Computed values

## ZnRhF6 (space group R-3, no. 148), +1.6% equibiaxial strain in (0001)
DFT-PBEsol results
magnetic moment: 0.12 Bohr magnetons per atom

## LaFe2C2 (space group I4/mmm), +1.5% biaxial strain in the (001) plane
MACE-MPA-0 (machine-learned potential) results
strain energy per atom: 3.604 meV per atom
avg. in-plane stress (+ = tension): 3.160 GPa

## HgRhNiIn (space group F-43m, no. 216), at the lattice parameters of MgRhNiIn
DFT-HSE06 results
computed energy gap: 0.00 eV

## NaIn2Br3 (space group Immm, no. 71)
DFT-HSE06 results
computed lowest direct bandgap: 2.370 eV

## D019 Fe3Sn
HISS results
magnetic moment: 2.21 Bohr magnetons per atom
measured: saturation moment per atom = 1.7 μB (single crystal, 2 K, SQUID magnetometry)

## W4Si3Ge (space group C2/m, no. 12)
PET-MAD-S 1.6 (machine-learned potential) results
average volume per atom: 14.9 Å³ per atom

## SrAg2GaSn (space group Imm2)
PET-MAD-S 1.6 (machine-learned potential) results
lowest zone-centre optic mode frequency (negative when imaginary): 58.15 1/cm

## CdGa2Se4 (space group P-42m, no. 111)
PBEsol+D3(BJ) results
computed lowest direct bandgap: 1.194 eV
measured: CdGa2Se4 (I-4): smallest direct gap = 2.41 eV (direct, optical absorption)

## Hf2RuCu (space group P4/mmm, no. 123)
DFT-PBEsol results
elastic tensor component C13: 128.3 GPa
elastic tensor component C33: 222.6 GPa
elastic tensor component C44: 67.21 GPa
polarization-averaged intraband plasma energy: 4.477 eV
free-carrier plasma energy in the ab plane: 4.558 eV
intraband plasma frequency ω_p (E ∥ c): 4.309 eV

## Hg4ZnSSe4 (space group R3m, no. 160)
Stillinger-Weber (force field) results
lowest zone-centre optic mode frequency (negative when imaginary): 26.16 1/cm

## TaO2H (space group R3m, no. 160)
DFT (LDA) results
remark: without LO-TO splitting
ω_max(Γ): 2220 1/cm

## AgAlSeTe (space group Cc, no. 9)
DFT-r2SCAN results
mean clamped-ion dielectric constant: 6.890
zero-frequency electronic refractive index (directional average): 2.625

## WVC2 (space group P31m, no. 157), at the lattice parameters of WTiC2
DFT-HSE06 results
DOS within ~0.4 eV of E_F: 0.261 states/eV per atom

## Li2SiS3 (space group Cmc21, no. 36)
r2SCAN+D3(BJ) results
lowest zone-centre optic mode frequency (negative when imaginary): 92.83 1/cm
mean clamped-ion dielectric constant: 4.111
zero-frequency electronic refractive index (directional average): 2.027

## Al4PAsSb2 (space group P-4m2, no. 115)
SCAN+rVV10 results
harmonic average of the effective mass of holes over crystal directions: 0.234 mₑ

## TaNbGe (space group I4mm, no. 107), at the lattice parameters of TaNbSn
DFT-r2SCAN results
DOS within ~0.2 eV of E_F: 0.467 states/eV per atom
average v_F: 4.839 10⁵ m/s
polarization-averaged intraband plasma energy: 4.177 eV
free-carrier plasma energy in the ab plane: 3.866 eV
intraband plasma frequency ω_p (E ∥ c): 4.738 eV
ρ × λ (directional average): 16.55 10⁻¹⁶ Ω m²

## AlBiO3 (space group C2/m, no. 12)
r2SCAN+D3(BJ) results
ω_max(Γ) of the simulation cell: 666.4 1/cm

## Ce4Mn4SiGe3 (space group I4mm, no. 107)
MACE-MPA-0 (machine-learned potential) results
remark: without LO-TO splitting
ω_max(Γ): 297 1/cm

## Nb2InC MAX phase
DFT-HSE06 results
lowest zone-centre optic mode frequency (negative when imaginary): 69.69 1/cm

## Ruddlesden-Popper Ba2ZrO4 (space group I4/mmm), -4.5% biaxial strain in the (001) plane, other dimensions held
DFT-PBEsol results
static ε_r: 28.6

## BN (space group Fmm2, no. 42), +2% equibiaxial strain in (010)
DD-PBE0 results
computed energy gap: 5.12 eV
measured: unstrained BN (phase not stated): band gap = 6.4 eV (300 K, indirect)

## MgCdCo2O4 (space group R3m, no. 160)
SevenNet-l3i5 (machine-learned potential) results
remark: not the ground state
lowest zone-centre optic mode frequency (negative when imaginary): 42.87 1/cm

## SrTlClBr2 (space group P21/m, no. 11)
DFT-PBEsol results
harmonic average of the effective mass of holes over crystal directions: 1.586 mₑ
Voigt–Reuss–Hill shear modulus: 6.67 GPa
VRH Young's modulus: 17.81 GPa
ω_max(Γ) of the simulation cell: 186.5 1/cm
Hill-averaged Poisson ratio: 0.335
aggregate compressional wave velocity V_P: 2.361 km s⁻¹

## Al2In2PAsSb2 (space group Cm, no. 8), under uniaxial strain of -1.5% in the [100] direction, other dimensions fixed
DFT-HSE06 results
computed energy gap: 0.49 eV

## HfTaPt10 (space group C2/m, no. 12), -3% equibiaxial strain in (001)
HSEsol results
DOS within ~0.4 eV of E_F: 0.513 states/eV per atom
avg. in-plane stress (+ = tension): -10.36 GPa

## Ag3TaSe2Te2 (space group Cmm2, no. 35)
GW (G0W0 from r2SCAN) results
computed energy gap: 2.36 eV

## AgCuAl2Te4 (space group I-4), +1% biaxial strain in the (100) plane
DFT-HSE06 results
computed lowest direct bandgap: 2.024 eV

## tetragonal scheelite BiVO4, (110) biaxial strain, ε_∥ = +3%, ε_⊥ = 0
DFT-HSE06 results
computed lowest direct bandgap: 3.479 eV

## K2MgSiS4 (space group I-42m)
DFT-HSE06 results
lattice parameter a: 7.763 Å
c-axis lattice parameter: 6.328 Å
ρ_calc: 2.254 g/cm^3
mean NN distance: 2.442 Å

## Al4BNSb4 (space group R3m, no. 160)
r2SCAN+SOC results
average volume per atom: 23.0 Å³ per atom

## SrAg2SiS3Se (space group P1, no. 1)
DFT-HSE06 results
average volume per atom: 23.0 Å³ per atom

## NbAg4 (space group I4/m, no. 87)
DFT-r2SCAN results
DOS within ~0.2 eV of E_F: 0.908 states/eV per atom